Comparing methods with experiment: volume

### CrCl3·6H2O (R-3c)
| source | value | notes |
|---|---|---|
| r2SCAN+U+rVV10 | 10.66 Å³/atom | calculated |
| measured | 11.10 Å³/atom | diffraction |

### PtP2O7 (P21/c)
| source | value | notes |
|---|---|---|
| DFT (r2SCAN) | 12.21 Å³/atom | calculated |
| measured | 12.11 Å³/atom | diffraction |

### LuP5O14 (C2/c)
| source | value | notes |
|---|---|---|
| DFT (r2SCAN) | 12.61 Å³/atom | calculated |
| measured | 12.52 Å³/atom | 298 K, diffraction |

### C4H10N2O4 (P21/c)
| source | value | notes |
|---|---|---|
| HSE06+D3(BJ) | 8.455 Å³/atom | calculated |
| r2SCAN+D3(BJ) | 8.146 Å³/atom | calculated |
| rVV10 | 8.371 Å³/atom | calculated |
| measured | 7.58 Å³/atom | 23 K, diffraction |

### KCdZn2(BO3)2F (P-31c)
| source | value | notes |
|---|---|---|
| DFT (r2SCAN) | 12.7 Å³/atom | calculated |
| r2SCAN+rVV10 | 12.53 Å³/atom | calculated |
| measured | 12.81 Å³/atom | 295 K, diffraction |

### RbPb2Br5 (I4/mcm)
| source | value | notes |
|---|---|---|
| DFT (LDA) | 29.42 Å³/atom | calculated |
| DFT (r2SCAN) | 33.38 Å³/atom | calculated |
| hybrid DFT (HSE06) | 34.52 Å³/atom | calculated |
| DFT-PBE | 35.21 Å³/atom | calculated |
| DFT-PBEsol | 31.74 Å³/atom | calculated |
| measured | 32.05 Å³/atom | diffraction |

### MgCd3 (P63/mmc)
| source | value | notes |
|---|---|---|
| DFT (LDA) | 19.51 Å³/atom | calculated |
| measured | 21.22 Å³/atom | diffraction |

### NdTe2 (P4/nmm)
| source | value | notes |
|---|---|---|
| DFT-PBE | 31.1 Å³/atom | calculated |
| PBE0 | 30.57 Å³/atom | calculated |
| DFT-PBEsol | 29.33 Å³/atom | calculated |
| DFT (r2SCAN) | 31.13 Å³/atom | calculated |
| DFT (LDA) | 28.93 Å³/atom | calculated |
| measured | 29.30 Å³/atom | diffraction |